Computed values

| crystal | symmetry | system | observed | theory | computed energy gap [eV] |
|---|---|---|---|---|---|
| F2H2OV2 | C2/c | [010], [001] shear strain component = +3.6% | - | r2SCAN meta-GGA | 1.1 |
| Al2CaS2Se2 | P-4 | - | - | SCAN0 | 5.6 |
| C4H5N3Se | P-1 | at a pressure of 4.5 GPa | - | HSE06+D3 | 4.1 |
| Na4LiI5 | R-3m | +1% biaxial strain in the (11-20) plane | - | HSE06 hybrid DFT | 4.6 |
| As6MoTaW4 | P3m1 | - | - | HSE06 hybrid DFT | 0.0 |
| Cs2HfK2S4 | C222 | - | - | GW (G0W0 from HSE06) | 4.7 |
| RuSe4 | C2/m | - | - | HSE06+D3(BJ) | 0.0 |
| LiO6Ti2Y | R3 | - | - | PBEsol0 | 5.6 |
| BaNa2Se4Si | I-42m | - | - | HSE06 hybrid DFT | 3.2 |
| AlBiS | Pnma | - | - | mBEEF | 0.0 |
| AlSiO3 | P-31m | +1% uniaxial strain along [1-100] | - | HSE06 hybrid DFT | 6.8 |
| boron monosulfide | P6_3mc | - | BS (rhombohedral layered r-BS, R-3m): band gap = 3.1 eV (powder, 300 K, UV-visible absorption spectroscopy) | rev-vdW-DF2 | 0.0 |
| cubic barium silicide | - | under biaxial strain of -1.5% in the (001) plane | unstrained BaSi2 (Pnma): band gap = 1.3 eV | DFT (PBEsol) | 0.0 |
| 6H-zinc(II) sulfide | - | - | band gap = 3.84 eV (6H) | GLLB-SC | 3.6 |
| Co2MnNi9 | P4/mmm | - | - | HSE06 hybrid DFT | 0.0 |
| Mo5Nb2 | C2/m | under biaxial strain of -1.5% in the (001) plane | - | HISS | 0.0 |
| As2GePb | I-42d | - | - | optB86b-vdW | 0.0 |
| GeMg2O6Sn3 | Cm | - | - | PBEsol+D3 | 1.2 |
| Pd3S5Se | R3 | under biaxial strain of -2% in the (0001) plane | - | HSE06+D3(BJ) | 0.0 |
| C2H12Ga2N2 | P2_1/c | at a pressure of 1.5 GPa | - | HSE06+D3 | 6.0 |
| As3MoNb | C2/m | - | - | GAM | 0.0 |
| Ge2SeTe | P2_1/m | - | - | HSE06@PBE | 0.5 |
| CHf3Si | Cmcm | under biaxial strain of -0.8% in the (001) plane | - | mTASK | 0.0 |
| C5H5FIN | P2_1/m | at a pressure of 4.5 GPa | - | vdW-DF3-opt2 | 1.8 |
| H6Rb3Tc | Fm-3m | - | - | PBEsol+DMFT | 1.0 |
| lead sulphide | Amm2 | under biaxial strain of +1.5% in the (001) plane | unstrained PbS (Fm-3m): band gap = 0.4 eV (298 K) | r2SCAN meta-GGA | 0.3 |
| BiHInK | P3m1 | - | - | DFT-LDA | 0.3 |
| 2H-tungsten telluride | - | - | WTe2 (1T' monolayer, Pmn21): band gap = 0.06 eV (monolayer, film, ARPES) | DD-RSH-CAM | 1.2 |
| SrSb4O6Br2 | I4/mmm | -0.75% biaxial strain in the (001) plane | - | HSE06+D3 | 1.3 |
| Co5Pd4 | I4/mmm | ferromagnetically ordered | - | LDA (VWN) | 0.0 |
| CdCoF5 | Immm | [010], [001] shear strain component = +2.4% | - | r2SCAN meta-GGA | 0.9 |
| calcium difluoride | P6_3/mmc | at a pressure of 8 GPa | CaF2 (fluorite, Fm-3m) at ambient pressure: band gap = 12.0 eV | DFT (PBEsol) | 6.4 |